formula  symmetry  method  remark  magnetization M [μ_B/atom]  measured
LaRhAsO  P4/nmm  PBE  -  0.00  -
Mn3CoSi  P213  r2SCAN+rVV10  the magnetic order is undecided  0.68  -
Li14Si3B3  Pm  PBE  -  0.00  -
Hg3BiTe4Br  P63mc  r2SCAN+D4  -  0.00  -
Co3MnB4  Pmm2  r²SCAN  -  0.00  Co0.75Mn0.25B (alloy, Pnma): saturation moment per atom 0.2646 μB (VSM)
UCaH5  P4/mmm  r²SCAN  the magnetic order is undecided  0.42  -
PdK4P2Br2  Cmcm  r2SCAN+rVV10  -  0.00  -
Nb4ThC5  C2/m  r²SCAN  -  0.00  -
strontium dibromide  P-3m1  PBE  -  0.00  -
SrMg2(PO4)2  P-3  r²SCAN  -  0.00  -
CsNaAg2F5  P4/mmm  r²SCAN  -  0.00  -
AgBiSe2  P-3m1  r2SCAN+rVV10  -  0.00  -
LISe  Pna21  PBE  -  0.00  -
alpha-sodium manganese(III) oxide  -  r²SCAN  -  0.00  -
ReVB2  Amm2  r²SCAN  -  0.00  -
Na2TlGa  F-43m  r²SCAN  -  0.00  -
Mn24Na5O48  P4/m  r²SCAN  -  0.00  -
YNiSi2  Immm  r²SCAN  -  0.00  -
KNiCl3  Pm-3m  r2SCAN+U  -  0.00  -
Zn2AuGd  Fm-3m  r²SCAN  -  0.00  -
Dion–Jacobson layered perovskite Nb2LaCsO7  -  r²SCAN  -  0.00  -
defect chalcopyrite CdIn2Te4  I-4  HSEsol  -  0.00  -
AgNb2C  P63/mmc  r²SCAN  -  0.00  -
Re2Os2Pt  P63/mmc  r²SCAN  -  0.00  -